## CsH (cesium hydride) (P63/mmc)
r2SCAN results
volume: 31.5 Å³ per atom
experiment: CsH (Fm-3m): volume = 32.40 Å³/atom (diffraction)

## Co7Ir (R-3m)
PBEsol results
volume: 11.1 Å³ per atom